First-principles data

rhombohedral Hg3 Mg2 S1 Te4 (R3m, No. 160) / r2SCAN+SOC / theoretical VBM–CBM gap 0.00 eV
B-V2O5, +4.5% shear strain between [001] and [010] / N12 / theoretical VBM–CBM gap 1.30 eV; vs experiment: unstrained V2O5 (Pmmn): optical gap = 2.31 eV (powder, diffuse reflectance)
rhombohedral Pb4 Se2 Sn1 Te3 (R3m, No. 160) / HSE06 / theoretical VBM–CBM gap 0.69 eV
BaSi2 (P6/mmm), -1% uniaxial strain along [11-20] / HSE06 / theoretical VBM–CBM gap 0.00 eV; vs experiment: unstrained BaSi2 (orthorhombic BaSi2 type, Pnma): band gap = 1.3 eV (300 K, indirect)
K2AgI2Br (Immm), on the lattice of K2NaI2Br / HSE06 / theoretical VBM–CBM gap 3.31 eV
tetragonal C2 Si1 Ta2 Zr1 (I4mm, No. 107) / r2SCAN / theoretical VBM–CBM gap 0.00 eV
Ba3Mg3Pd3Zn2Cd (Cm) / HSE06 / theoretical VBM–CBM gap 0.00 eV
tetragonal Sb2 Sn1 Zn1 (I-42d, No. 122), -2% uniaxial strain along [110] / HISS / theoretical VBM–CBM gap 0.82 eV; vs experiment: unstrained Sb2 Sn1 Zn1 (chalcopyrite, I-42d): band gap = 0.4 eV (298 K)
cubic Al1 Ba2 O6 W1 (Fm-3m, No. 225) / HSE06 / theoretical VBM–CBM gap 0.00 eV
hexagonal Ag1 Cu2 Ta1 (P-6m2, No. 187) / HSE06 / theoretical VBM–CBM gap 0.00 eV
cubic Pb1 Pd1 Ti1 (F-43m, No. 216) / HSE06 / theoretical VBM–CBM gap 0.61 eV
monoclinic Ca1 Hf1 Mg1 N4 Zr1 (P2/m, No. 10) / PBEsol / theoretical VBM–CBM gap 0.64 eV
CaSF6 (C2) / HSE06 / theoretical VBM–CBM gap 6.53 eV
InGaSeTe (P3m1), -1.5% biaxial strain in the (0001) plane, other dimensions held / r2SCAN+D3(BJ) / theoretical VBM–CBM gap 0.65 eV
Sr3PbTe4 (P4/mmm) / HSE06 / theoretical VBM–CBM gap 1.85 eV
tetragonal Na1 Rb1 S1 (P4/nmm, No. 129), -1% uniaxial strain along [001] / HSE06@PBE / theoretical VBM–CBM gap 3.48 eV
tetragonal C5 Si4 Zr1 (I-4, No. 82) / HSEsol / theoretical VBM–CBM gap 2.59 eV
monoclinic Co1 Nb5 (P2/m, No. 10) / optB88-vdW / theoretical VBM–CBM gap 0.00 eV
tetragonal ordered BeSe0.4Te0.6 (I-4m2, No. 119) / HSE06 / theoretical VBM–CBM gap 2.65 eV
orthorhombic C1 N2 Nb2 Ta2 (Imm2, No. 44) / PBEsol / theoretical VBM–CBM gap 0.00 eV
tetragonal As1 Nb1 (P4/nmm, No. 129), on the lattice of HfAs / LDA / theoretical VBM–CBM gap 0.00 eV; vs experiment: unstrained As1 Nb1 (I41md): band gap = 0 eV (metallic, no gap)
trigonal Mo2 S1 Se1 Te2 (P3m1, No. 156) / mTASK (remark: doubtful: the gap is so narrow that the bands may be crossed or inverted) / theoretical VBM–CBM gap 0.11 eV
graphite (C) (P6_3/mmc, No. 194) / HSE06 / theoretical VBM–CBM gap 0.00 eV; vs experiment: band gap = 0.0 eV (graphite, 0 K)
trigonal N1 Ta1 V1 (P31m, No. 157) / PBEsol+SOC / theoretical VBM–CBM gap 0.00 eV